| formula | space group | method | result | expt. |
|---|---|---|---|---|
| orthorhombic calcium beryllium oxide (CaBe4O5) | Cmc21, no. 36 | HSE | calculated bandgap energy 7.12 eV | - |
| BaGaSn | P-6m2 | the RPA on formation and cohesion (on PBEsol's orbitals) | atomisation energy per atom within the random phase approximation (RPA) 3.15 eV per atom | - |
| Pb2Hg4CdF10 | I4/mmm | HSE06 under pressure (with r2SCAN's cells and pressures) | dE_g/d ln V of the lowest direct gap (HSE06) 0.85 eV | - |
| orthorhombic As1 Ba1 Mn1 Sb1 | Cmcm, no. 63 | r²SCAN | crystallographic density Dx 5.74 g/cc; cohesive energy Ec 3.53 eV per atom; density of states at the Fermi level 0.179 per eV per atom | - |
| hexagonal Co-Pt compound CoPt | P63/mmc, no. 194 | r²SCAN | atomic volume 13.4 Å3/atom | CoPt (P4/mmm): volume 13.34 Å³/atom (diffraction) |
| hexagonal cesium manganese fluoride (CsMnF3) | P63/mmc, no. 194 | r2SCAN+U | crystallographic density Dx 4.24 g/cc; energy relative to competing phases 65 meV atom⁻¹ | - |
| monoclinic lithium copper iron oxide (Li7CuFe2O10) | C2, no. 5 | r²SCAN | maximum atomic magnetic moment μ_max 2.30 μB; saturation magnetic polarisation Js 0.00 T; lowest energy among non-FM spin configurations, referenced to FM -11 meV per magnetic atom | - |
| CsMnF4 | P4/mbm | r²SCAN | calculated bandgap energy 1.36 eV | - |